Computed values

rhombohedral S (space group R-3), -2.25% biaxial strain in the (11-20) plane, other dimensions held | GW (G0W0@PBEsol) | theoretical smallest direct gap: 3.754 eV | median energy of the optical transitions: 7.632 eV
dimorphite (As4S3) (space group Pnma) | DD-r²SCANH (remark: doubtful: the cell may not be fully relaxed) | theoretical smallest direct gap: 3.540 eV
CsLaSTe (space group R3m), -3.6% biaxial strain in the (0001) plane | hybrid DFT (HSE06) | theoretical smallest direct gap: 2.499 eV | energy relative to the unstrained cell: 21.17 meV/atom | mean in-plane stress, positive in tension: -2.560 GPa
orthorhombic Mg8SeTe7 (space group Pmm2), [010] axis strained uniaxially by +1.5% | r²SCAN0 | theoretical smallest direct gap: 3.974 eV
Ga5Al3As8 (space group Cm) | PBE0@PBE | theoretical smallest direct gap: 2.216 eV
trigonal BaAl2Zr2O8 (space group P-3) | LAK | theoretical smallest direct gap: 4.633 eV
monoclinic Pb2HgSn3S6 (space group C2/m) | hybrid DFT (HSE06) | theoretical smallest direct gap: 0.704 eV | median energy of the optical transitions: 2.818 eV
cubic HfO2 (space group Pa-3), cell parameters taken from PtO2 | vdW-DF | theoretical smallest direct gap: 4.878 eV [experiment: unstrained HfO2 (monoclinic, P21/c): smallest direct gap = 5.61 eV (powder, 300 K, diffuse reflectance)]
rhombohedral HgIn4P4Te (space group R3m) | hybrid DFT (HSE06) | theoretical smallest direct gap: 0.334 eV
tetragonal ZnWO4 (space group I4_1/a) | hybrid DFT (HSE06) | theoretical smallest direct gap: 3.818 eV
tetragonal AgGa4AlSe8 (space group P-42m), cell parameters taken from AgIn4AlSe8 | hybrid DFT (HSE06) | theoretical smallest direct gap: 1.279 eV
trigonal YGaN2 (space group P3m1), cell parameters taken from InGaN2 | DFT-PBEsol | theoretical smallest direct gap: 1.929 eV
monoclinic C12H6N2O2S2 (space group P2_1/c), at p = 4 GPa | HSE06+D3(BJ) | theoretical smallest direct gap: 1.440 eV
hexagonal BP (space group P6_3/mmc) | HLE17 | theoretical smallest direct gap: 1.296 eV [experiment: BP (F-43m): smallest direct gap = 4.25 eV (film, photo- and electroreflectance)]
monoclinic InBi3STe5 (space group Cm) | DD-r²SCANH | theoretical smallest direct gap: 1.492 eV
LiBSe2 (space group I-42d) | hybrid DFT (HSE06) | theoretical smallest direct gap: 2.838 eV | hole mass (harmonic mean over directions): 0.373 m_e | median energy of the optical transitions: 7.150 eV